Calculated properties

Within SevenNet-l3i5 (machine-learned potential), the VMo4Si3 (101) surface (space group I4/mcm, #140) (10.7 Å film) is found to have a surface energy of 2.29 J/m2. The C_{i}^{0} defect in Hf2Ta3NbC6 (space group P-1, #2) (24-atom cell, from the pure elements) was studied in DFT (PBEsol), where its defect formation energy equals 5.12 eV. Within mBEEF, TaTi7N4 (space group Imma) (middle pair) (remark: doubtful: it includes the strain energy of another functional's geometry) is found to have an interaction energy of the pair (negative for attraction) of 0.065 eV. Within DFT (r2SCAN), the Au_{Ag} defect in AgCuCdGeSe4 (space group I-4, #82) (1 in 4) is found to have a substitution energy of 0.57 eV. the MgScGa (10-10) surface (space group P-62m, #189) (6.0 Å film) was studied in r2SCAN+D3(BJ)-ATM, where its surface energy equals 1.62 J/m2. the Na2Cu2CrTe4 (010) surface (space group C2/m, #12) (4.0 Å film) was studied in DFT (PBEsol), where its work function equals 4.75 eV. the Li2CaBr4 (110) surface (space group C2/m, #12) (8.1 Å film) was studied in HISS, where its calculated smallest direct gap equals 6.156 eV. A (101) film of RbIF (about 8 Å thick (on the ordered crystal's own axes), with K for the outermost Rb) was studied in HISS, where its calculated band gap equals 3.06 eV. the CaTl3 (111) surface (space group Pm-3m, #221) (11.0 Å film) was studied in DFT (PBEsol), where its surface energy equals 0.50 J/m2. BaRh2Zn (space group R3m, #160) was studied in PET-OMat-S (machine-learned potential), where its elastic constant C44 equals 8.81 GPa and its Poisson's ratio (Hill average) equals 0.339. TlNiGaF6 (space group P312, #149) was studied in PET-OMat-S (machine-learned potential), where its lowest optical phonon at the zone centre (negative if imaginary) equals 50.07 cm⁻¹. CrSnO4 (space group I-4m2, #119) was studied in r2SCAN+rVV10, where its density of states within about 0.2 eV of the Fermi level equals 0.113 states/eV per atom, its spin polarisation near the Fermi level equals 100 % and its largest spin moment on one atom equals 1.948 μB. Within DFT (r2SCAN), the Fe3Ir8 (100) surface (space group C2/m, #12) (8.1 Å film) is found to have a density of states within about 0.2 eV of the Fermi level of 0.937 states/eV per atom, a spin polarisation near the Fermi level of 3.25 % and a largest spin moment on one atom of 3.190 μB. Within hybrid DFT (HSE06), a neutral Bi-on-Cu antisite (6-fold site) in Cu7BiO12 (space group Im-3) (40-atom cell, from the pure elements) (remark: doubtful: it includes the strain energy of another functional's geometry) is found to have a defect formation energy of -2.06 eV. The Br_{S} defect (next to 1 Ge) in Ag2GeS3 (space group Cmc2_1, #36) (1 in 24) was studied in DFT (PBEsol), where its calculated widest gap near the Fermi level equals 0.232 eV. In the lab, undoped Ag2GeS3 (Cmc21) shows a band gap of 1.98 eV (optical absorption edge). the K2MnHgCl6 (110) surface (space group P-1, #2) (7.2 Å film) was studied in DFT (r2SCAN) (remark: not the ground state), where its largest spin moment on one atom equals 4.391 μB. Within DFT (PBEsol), the Ag_{Rh} defect in TaNbMoRh (space group F-43m, #216) (1 in 8) is found to have a substitution energy of 1.89 eV. Within DFT (r2SCAN), Ni2In3 (space group P-3m1) is found to have a density of states within about 0.2 eV of the Fermi level of 0.313 states/eV per atom. Within DFT (PBEsol), LaLuO3 (space group C2/m) is found to have an energy of formation of -3.46 eV/atom. ordered Ba0.2Ca0.8Te (space group C2/m, #12) was studied in DFT (r2SCAN), where its volume equals 34.8 Å³/atom. Within BLYP, the CuZrP2 (100) surface (space group P4/nmm, #129) (8.9 Å film) (remark: doubtful) is found to have a density of states within about 0.2 eV of the Fermi level of 0.376 states/eV per atom. Within hybrid DFT (HSE06), PdAu3In (space group Cmcm, #63) (remark: doubtful: it includes the strain energy of another functional's geometry) is found to have an energy of formation of -0.30 eV/atom. The As_{Se} defect in Sn3SeTe2 (space group P-3m1, #164) (1 in 4) was studied in DFT (PBEsol) (remark: doubtful), where its substitution energy equals 0.80 eV. The Pt_{Sc} defect in rock-salt scandium monoselenide (space group Fm-3m, #225) (1 in 16) was studied in hybrid DFT (HSE06), where its density of states within about 0.4 eV of the Fermi level equals 0.457 states/eV per atom.